DFT results

Crystal  Symmetry  Case  Theory  Remark  Result  experiment
GdIBr  P6₃mc  -  r2SCAN+rVV10 fit to orders, Monte Carlo  -  TC (energy-mapping method) 312 K  -
Mg4TaN4  P-1  -  r²SCAN  -  D_calc 5.26 g cm⁻³; energy above the lowest-energy combination of other phases 63 meV/atom; E_coh 4.85 eV per atom; D(EF) 0.09 per eV per atom  -
cadmium fluoride (CdF₂)  P4₂/mnm  -  r²SCAN  -  G 17 GPa; Young's modulus of elasticity 47 GPa  CdF2 (Fm-3m): shear modulus 33 GPa
InCu₅Se₄  Pmc2₁  -  r2SCAN+rVV10  -  average volume per atom 19 Å^3/atom  -
Al₂MgSe₄  P-42m  -  HSE06  -  theoretical min. direct gap 3.25 eV  -
magnesium scandium selenide spinel  -  -  HSE06  -  theoretical energy gap 2.0 eV  optical gap 2.3 eV (a weak edge, below a stronger one near 2.8 eV, at 295 K, from a Tauc plot of absorption, on a powder)
VZrO₃  R3c  transition: Néel  HSE06 fit to orders, Monte Carlo  -  antiferromagnetic ordering temperature T_N by HSE06 total-energy mapping 117 K  -
WMn₂O₆  Cm  -  r2SCAN+U  the magnetic order is undecided  net spin moment 0.9 μ_B/atom  -
zirconyl nitrate (ZrO(NO₃)₂)  C2/c  -  r2SCAN+rVV10  -  D_calc 2.89 g cm⁻³; energy above the lowest-energy combination of other phases 48 meV/atom; E_coh 4.82 eV per atom  -
NbCo₂BaN₃  P2₁/c  -  HSE06  -  formation energy -0.6 eV per atom  -
PtGaSi  P4/nmm  -  r²SCAN  -  D_calc 9.75 g cm⁻³; E_coh 4.97 eV per atom; D(EF) 0.326 per eV per atom  -
(103) PbIn₂CdAs₄ surface  I-42m  -  r2SCAN+rVV10  -  ionization potential 4.9 eV  -